Calculated properties

BaCaZr2O6 (space group P4/mmm), on the lattice of BaSrZr2O6
functional: GGA-PBEsol
theoretical smallest valence-to-conduction band gap at the same k-point: 3.475 eV

Hf3SiO8 (space group No. 65)
functional: GGA-PBE
theoretical smallest valence-to-conduction band gap at the same k-point: 2.869 eV

ordered Cd0.5Zn0.5Se (space group No. 115)
functional: PBE0@PBE
theoretical smallest valence-to-conduction band gap at the same k-point: 2.450 eV
experiment: Cd0.5Zn0.5Se (alloy, F-43m): band gap 2.1 eV (experimental value quoted from Adachi's 2009 compilation)

aluminium sulfide (space group No. 9)
functional: GW (G0W0@PBE)
theoretical smallest valence-to-conduction band gap at the same k-point: 4.444 eV
experiment: Al2S3 (P61): band gap 4.1 eV

Pb4As2S5Te2 (space group No. 166), constrained to the Pb4Sb2S5Te2 lattice
functional: HSE
theoretical smallest valence-to-conduction band gap at the same k-point: 0.682 eV

sodium niobate (space group No. 160)
functional: PBE+D2
theoretical smallest valence-to-conduction band gap at the same k-point: 3.427 eV
experiment: NaNbO3 (Pbcm): smallest direct gap 4.45 eV (295 K, spectroscopic ellipsometry)

GaB3N4 (space group No. 44), under 3 GPa
functional: LDA
theoretical smallest valence-to-conduction band gap at the same k-point: 1.970 eV

ordered CaSe0.5Te0.5 (space group No. 166), (10-10) in-plane biaxial strain of -3%, no out-of-plane cell relaxation
functional: HSE06@PBE
theoretical smallest valence-to-conduction band gap at the same k-point: 3.235 eV

Rb6BiAs (space group No. 123), under 3 GPa
functional: HSE06+D3(BJ)
theoretical smallest valence-to-conduction band gap at the same k-point: 1.164 eV

ordered Ga0.75Al0.25N (space group No. 215), under uniaxial strain of -1% in the [111] direction
functional: rSCAN
theoretical smallest valence-to-conduction band gap at the same k-point: 2.804 eV
experiment: Ga0.75Al0.25N (alloy, P63mc): band gap 3.95 eV (film, 106 nm, 300 K, spectroscopic ellipsometry)

ordered In0.75Al0.25P (space group No. 160), biaxial ε∥ = +1%, (0001) plane
functional: r2SCAN+rVV10
theoretical smallest valence-to-conduction band gap at the same k-point: 1.491 eV
experiment: In0.75Al0.25P (alloy, P63mc): band gap 2.05 eV (nanostructure, 300 K, cathodoluminescence)

OsSbS (space group No. 14), under uniaxial strain of +4.5% in the [100] direction
functional: GGA-PBE
theoretical smallest valence-to-conduction band gap at the same k-point: 1.103 eV
experiment: unstrained OsSbS (P21/c): band gap 1.2 eV (powder, 300 K, handbook value)

strontium hafnate (space group No. 221), constrained to the SrTiO3 lattice
functional: HSEsol
theoretical smallest valence-to-conduction band gap at the same k-point: 5.555 eV
experiment: SrHfO3 (Pnma): band gap 6.1 eV (film, spectroscopic ellipsometry)

LiBaGaF6 (space group P-31c), +0.5% uniaxial strain along [0001]
functional: HSE06@PBE
theoretical smallest valence-to-conduction band gap at the same k-point: 8.390 eV

19H-SiC (space group P3m1), +0.5% biaxial strain in the (10-10) plane
functional: GGA-PBEsol
theoretical smallest valence-to-conduction band gap at the same k-point: 2.971 eV
experiment: unstrained SiC (3C, F-43m): smallest direct gap 6.0 eV (298 K)

CO2 (space group I-4m2)
functional: PBEsol+D3(BJ)
theoretical smallest valence-to-conduction band gap at the same k-point: 8.004 eV

Sr2SnTiO6 (space group No. 25)
functional: HSE
theoretical smallest valence-to-conduction band gap at the same k-point: 4.275 eV

HfGe2SiO8 (space group No. 143), biaxial ε∥ = +2.4%, (0001) plane
functional: GGA-PBE
theoretical smallest valence-to-conduction band gap at the same k-point: 3.396 eV

Hf3SnO8 (space group No. 12)
functional: HSE06@PBE
theoretical smallest valence-to-conduction band gap at the same k-point: 4.573 eV

lithium niobate (space group No. 12)
functional: HSE06@PBE
theoretical smallest valence-to-conduction band gap at the same k-point: 5.614 eV
experiment: LiNbO3 (R3c): smallest direct gap 4.3 eV (single crystal, 298 K, direct transition)

Au2InScF6 (space group No. 225), constrained to the Tl2InScF6 lattice
functional: GGA-PBEsol
remark: doubtful: the gap is so narrow that the bands may be crossed or inverted
theoretical smallest valence-to-conduction band gap at the same k-point: 0.141 eV

ZnHgSSe (space group Pmm2)
functional: SCAN
theoretical smallest valence-to-conduction band gap at the same k-point: 0.409 eV

InGa2Al3N6 (space group No. 156), (10-10) in-plane biaxial strain of -2.4%, no out-of-plane cell relaxation
functional: r²SCAN
theoretical smallest valence-to-conduction band gap at the same k-point: 1.887 eV

matlockite-type CaFI (space group No. 129)
functional: GGA-PBEsol
theoretical smallest valence-to-conduction band gap at the same k-point: 4.143 eV

ordered Hg0.5Zn0.5S (space group No. 156), biaxial ε∥ = -3.6%, (0001) plane
functional: LDA
theoretical smallest valence-to-conduction band gap at the same k-point: 0.333 eV

Y2GeSiO7 (space group C2/m)
functional: r²SCAN
theoretical smallest valence-to-conduction band gap at the same k-point: 5.138 eV

In2AlN3 (space group No. 146)
functional: GGA-PBEsol
theoretical smallest valence-to-conduction band gap at the same k-point: 0.619 eV

Cd3SeTe2 (space group No. 156), under 3 GPa
functional: HSE06@PBE
theoretical smallest valence-to-conduction band gap at the same k-point: 1.160 eV

BiSbTe3 (space group No. 5)
functional: GLLB-SC
theoretical smallest valence-to-conduction band gap at the same k-point: 0.645 eV

ordered Mg0.5Cd0.5Te (space group No. 160)
functional: HSE06@PBE
theoretical smallest valence-to-conduction band gap at the same k-point: 2.100 eV

Mg4As2O9 (space group No. 147)
functional: HSE03
theoretical smallest valence-to-conduction band gap at the same k-point: 2.708 eV

Sc2Ge2S5 (space group P-3m1)
functional: LDA (VWN)
theoretical smallest valence-to-conduction band gap at the same k-point: 0.949 eV